{"compound": "YBiTe3", "space_group": "R3m", "method": "HSE06", "theoretical band gap [eV]": 1.3}
{"compound": "tetragonal AgAl3As2Te2", "space_group": "P-4m2", "method": "HSE06", "theoretical band gap [eV]": 1.6}
{"compound": "Ga8Ta7VF48", "space_group": "P1", "method": "HSE06", "theoretical band gap [eV]": 1.6}
{"compound": "monoclinic Hf6Mo11O48Ru", "space_group": "Cm", "method": "HSE06", "theoretical band gap [eV]": 2.5}
{"compound": "1T-GeS2", "space_group": "P-3m1", "method": "HSE06", "theoretical band gap [eV]": 1.4, "expt.": "GeS2 (phase not stated): band gap = 3.4 eV"}
{"compound": "orthorhombic MgO2Zn", "space_group": "Pmc21", "method": "HSE06", "theoretical band gap [eV]": 3.8, "expt.": "Mg0.5Zn0.5O (alloy): band gap = 4.5 eV (film)"}
{"compound": "orthorhombic CrPb27Sn8Te36", "space_group": "Amm2", "method": "HSE06", "theoretical band gap [eV]": 0.6}
{"compound": "monoclinic AsS2Sb2", "space_group": "C2/m", "method": "HSE06", "theoretical band gap [eV]": 0.7}
{"compound": "monoclinic HfO5Te", "space_group": "C2/c", "method": "HSE06", "theoretical band gap [eV]": 4.0}
{"compound": "tetragonal KLiS", "space_group": "P4/nmm", "method": "HSE06", "theoretical band gap [eV]": 4.2}
{"compound": "monoclinic NiPt3Si4", "space_group": "P21/m", "method": "LDA", "theoretical band gap [eV]": 0.0}
{"compound": "triclinic hafnium titanate", "space_group": "P-1", "method": "HSE06", "theoretical band gap [eV]": 4.9, "expt.": "HfTiO4 (orthorhombic, Pbcn): optical gap = 3.42 eV (film, as deposited, indirect allowed transition, XPS Hf:Ti 0.48:0.52, optical absorption)"}
{"compound": "trigonal Mg5SeTe4", "space_group": "P3m1", "method": "HSE06", "theoretical band gap [eV]": 2.7}
{"compound": "triclinic Ga3N3OZn", "space_group": "P1", "method": "r2SCAN+rVV10", "theoretical band gap [eV]": 1.7}
{"compound": "orthorhombic P3Pd2Sr3", "space_group": "Cmcm", "method": "r²SCAN", "theoretical band gap [eV]": 0.0}
{"compound": "LiBi3Si2O9", "space_group": "P21/c", "method": "DD-r2SCANH with spin-orbit coupling", "theoretical band gap [eV]": 4.9}
{"compound": "YPtAs", "space_group": "P63/mmc", "method": "r²SCAN", "theoretical band gap [eV]": 0.0}
{"compound": "monoclinic F2HPS", "space_group": "P21/c", "method": "HSE06", "theoretical band gap [eV]": 5.6}
{"compound": "trigonal BaCdO2", "space_group": "P3121", "method": "r²SCAN", "theoretical band gap [eV]": 2.1}
{"compound": "orthorhombic Ba4Ga6O13", "space_group": "Iba2", "method": "HSEsol", "theoretical band gap [eV]": 4.5}
{"compound": "monoclinic AgInTe4Zn2", "space_group": "Pm", "method": "HSE06", "theoretical band gap [eV]": 0.9}
{"compound": "trigonal barium borophosphate", "space_group": "P3221", "method": "HSE06", "theoretical band gap [eV]": 7.5}
{"compound": "SrYAgSe3", "space_group": "Cmcm", "method": "HSE06", "theoretical band gap [eV]": 2.2}
{"compound": "monoclinic BaGeS3", "space_group": "P21/c", "method": "HSE06", "theoretical band gap [eV]": 3.5}
{"compound": "tetragonal Pd5Rh", "space_group": "P4/mmm", "method": "r2SCAN+rVV10", "theoretical band gap [eV]": 0.0}
{"compound": "tetragonal As8In7S32V", "space_group": "I-4", "method": "HSE06", "theoretical band gap [eV]": 2.2}
{"compound": "hexagonal barium titanium oxide", "method": "HSE06", "theoretical band gap [eV]": 3.3, "expt.": "BaTiO3 (perovskite): band gap = 3.4 eV (thermal gap (electron-hole ionisation enthalpy), extrapolated to 0 K)"}
{"compound": "Hf2Co3Si4", "space_group": "Pbcn", "method": "r²SCAN", "theoretical band gap [eV]": 0.0}
{"compound": "monoclinic IrO4Pd", "space_group": "P2/m", "system": "NM calculation", "method": "r²SCAN", "theoretical band gap [eV]": 0.0}
{"compound": "orthorhombic GeSe2Sr", "space_group": "Pmc21", "method": "r2SCANh", "theoretical band gap [eV]": 1.3}
{"compound": "monoclinic silver(I) carbonate", "space_group": "P21/m", "method": "HSE06", "theoretical band gap [eV]": 1.9, "expt.": "optical gap = 2.36 eV (from a Tauc plot for an indirect gap, at an unstated temperature, by diffuse reflectance, on a powder)"}
{"compound": "SrCa7Hf12O32", "space_group": "Cm", "method": "HSE06", "theoretical band gap [eV]": 5.8}